DFT results

Formula, Space group, Case, experiment, Functional, Remark, Computed band gap [eV]
RbAuI3, C2/m, at the r2SCAN+rVV10 geometry, "band gap = 1.11 eV (distorted double perovskite, monoclinic, powder absorption spectroscopy)", DD-r2SCANH, "without spin–orbit coupling, which may invert its bands", 0.9
Ba2ZnWO6, Fm-3m, -, -, RPBE, -, 3.0
Ba5Nb4O15, P-3m1, -, band gap = 3.85 eV (layered perovskite), r2SCAN+D3, -, 3.2
Bi2Ge3O9, P63/m, -, -, revTPSS, -, 3.1
CsCuZrS3, Cmcm, -, band gap = 1.42 eV (diffuse reflectance), rev-vdW-DF2, -, 0.6
CaSiN2, Pbca, -, "optical gap = 4.16 eV (orthorhombic, approximate value, diffuse reflection spectrum)", r2SCAN0, -, 5.8
Bi7O5F11, C2, geometry: r2SCAN, band gap = 4.05 eV (UV-vis diffuse reflectance), G₀W₀@PBE, -, 5.7
red lead (Pb3O4), -, -, band gap = 2.1 eV (n-type), BLYP, -, 1.0
Er2CdS4 spinel, -, geometry: r2SCAN, "optical gap = 1.8 eV (spinel, approximate, optical absorption)", LAK, 4f levels left out, 1.9
delafossite CuAlO2, R-3m, -, -, HSE06+D3, -, 3.6
Dy2S3, Pnma, on the r2SCAN structure, band gap = 1.77 eV (orthorhombic), G₀W₀@PBE, 4f levels left out, 1.7
PbAlO(BO3), Pnma, -, -, PBE0, -, 4.9